rocksalt UAs by DFT-LDA => N(E) within ~0.4 eV of EF 3.040 states/eV per atom, electron spin polarization in an energy window around EF 69.22 %, maximum local spin moment 1.747 Bohr magnetons; vs measured: ordered moment = 2.2 μB (NaCl type, for U, type IA phase, below 63 K)
Au3SnSb2 (I4/mmm), neutral Sb-on-Au antisite (next to 5 Sb and 1 Sn), 30-atom cell by HSE06 hybrid DFT => N(E) within ~0.4 eV of EF 0.367 states/eV per atom
LaCu4Al8 (Immm), neutral native aluminum interstitial, 26-atom supercell by HSE06 hybrid DFT => N(E) within ~0.4 eV of EF 0.293 states/eV per atom
AgCuNiSn (Ama2) by HSE06 hybrid DFT => N(E) within ~0.4 eV of EF 0.309 states/eV per atom
ScRu6P4 (P-6m2), neutral hydrogen interstitial defect, 33-atom supercell by r2SCAN meta-GGA => N(E) within ~0.4 eV of EF 0.392 states/eV per atom
Zr4IrPt (P4/mcc), neutral iridium vacancy, 24-atom supercell by HSEsol (remark: doubtful: the average over energy may be far from the value at the Fermi level itself, and can even change the other way) => N(E) within ~0.4 eV of EF 0.918 states/eV per atom
Mg6ZnIn2 (P-62m) by vdW-DF-C09 => N(E) within ~0.4 eV of EF 0.384 states/eV per atom
HfCo4Ga3 (P4/mmm) by DFT-LDA => N(E) within ~0.4 eV of EF 0.666 states/eV per atom
FeSi-type PtAl, vanadium substitutional on aluminum, sublattice concentration 1/32 by r2SCAN+D3(BJ) => N(E) within ~0.4 eV of EF 0.176 states/eV per atom
In4N2PAs (P3m1) by rSCAN => N(E) within ~0.4 eV of EF 0.085 states/eV per atom
Mg7In (Fm-3m) by r2SCAN meta-GGA (remark: doubtful) => N(E) within ~0.4 eV of EF 0.375 states/eV per atom
NaPdTl2F6 (I4/mmm), neutral Pd interstitial, 30-atom cell by rev-vdW-DF2 => N(E) within ~0.4 eV of EF 0.311 states/eV per atom
Lu2Rh5B4 (Fmmm) by r2SCAN meta-GGA => N(E) within ~0.4 eV of EF 0.294 states/eV per atom
Ta3As (P1), neutral arsenic vacancy, 32-atom supercell by DFT (PBEsol) => N(E) within ~0.4 eV of EF 0.675 states/eV per atom
La4GaSb (C2/c), neutral lanthanum-on-antimony antisite, 24-atom supercell by r2SCAN meta-GGA => N(E) within ~0.4 eV of EF 1.055 states/eV per atom
Sc5HfN6 (C2/m) by r2SCAN meta-GGA => N(E) within ~0.4 eV of EF 0.124 states/eV per atom
CrFe2Pt9 (P4/mmm) by r2SCAN meta-GGA (remark: not the ground state) => N(E) within ~0.4 eV of EF 0.831 states/eV per atom, electron spin polarization in an energy window around EF 9.84 %, maximum local spin moment 3.609 Bohr magnetons
YCo5 (P6/mmm) by DFT-LDA => N(E) within ~0.4 eV of EF 1.539 states/eV per atom, electron spin polarization in an energy window around EF -59.13 %, maximum local spin moment 1.416 Bohr magnetons; vs measured: ordered moment = 1.77 μB (for Co, polarized neutron diffraction)
MgLaGa2Al (I-4m2), neutral Mg-on-Ga antisite, 25-atom cell by TM => N(E) within ~0.4 eV of EF 0.395 states/eV per atom
TaIr (Pmma), tungsten substitutional on iridium (site 1 of 2), sublattice concentration 1/12 by DFT (PBEsol) => N(E) within ~0.4 eV of EF 0.778 states/eV per atom
Nb12InAl3 (Pmmm) by r2SCAN meta-GGA => N(E) within ~0.4 eV of EF 1.140 states/eV per atom
Ni2Pt2AlSi7 (Fmm2) by OFR2 => N(E) within ~0.4 eV of EF 0.201 states/eV per atom
TaVSi (Pnma), aluminum substitutional on silicon, sublattice concentration 1/8 by TASK => N(E) within ~0.4 eV of EF 0.358 states/eV per atom
Zr2Si (I4/mcm), indium substitutional on silicon, sublattice concentration 1/8 by HSE06 hybrid DFT => N(E) within ~0.4 eV of EF 0.457 states/eV per atom
NbW6Mo (Cmmm) by vdW-DF2 => N(E) within ~0.4 eV of EF 0.447 states/eV per atom
Hf2PdSi2 (C2/m), germanium substitutional on silicon (next to 5 Hf, 3 Pd and 1 Si), sublattice concentration 1/12 by r2SCAN meta-GGA => N(E) within ~0.4 eV of EF 0.383 states/eV per atom
Nb2ZrVB3 (Cm) by HSE06 hybrid DFT => N(E) within ~0.4 eV of EF 0.361 states/eV per atom, Voigt–Reuss–Hill shear modulus 110.9 GPa, polycrystalline Young's modulus (Hill) 276.5 GPa, maximum phonon frequency at Γ (simulation cell) 692.5 cm^-1, energy of mixing ΔE_mix (reference states: Nb2V2B3 and Nb2Zr2B3, both in space group C2/m) 66.65 meV atom⁻¹, polycrystalline Poisson's ratio ν (Hill average) 0.247
YHf5In8 (P4/mbm), far pair by r2SCAN meta-GGA => N(E) within ~0.4 eV of EF 0.593 states/eV per atom
Mg2CdY3Cu3 (Amm2) by DFT (PBEsol) => N(E) within ~0.4 eV of EF 0.792 states/eV per atom, Voigt–Reuss–Hill shear modulus 26.98 GPa, polycrystalline Young's modulus (Hill) 71.76 GPa, maximum phonon frequency at Γ (simulation cell) 266.2 cm^-1, energy of mixing ΔE_mix (reference states: MgYCu and CdYCu, both in space group P-62m) -6.430 meV atom⁻¹, polycrystalline Poisson's ratio ν (Hill average) 0.330
TaWS3Se (Pm), antimony substitutional on sulfur (site 6 of 6), sublattice concentration 1/12 by optB88-vdW (remark: doubtful: the cells may differ in a second way, such as a distortion that only some of them made, so their differences needn't come from the stated change) => N(E) within ~0.4 eV of EF 0.459 states/eV per atom
TiTa2NbCo8 (Pmm2), neutral cobalt vacancy (site 3 of 4), 24-atom supercell by r2SCAN meta-GGA (remark: doubtful) => N(E) within ~0.4 eV of EF 1.155 states/eV per atom, electron spin polarization in an energy window around EF -10.25 %, net spin magnetic moment per cell 21.51 Bohr magnetons, maximum local spin moment 1.634 Bohr magnetons
Ba2AuCu3As4 (C222), zinc substitutional on arsenic (site 1 of 3), sublattice concentration 1/12 by HSE06 hybrid DFT => N(E) within ~0.4 eV of EF 0.261 states/eV per atom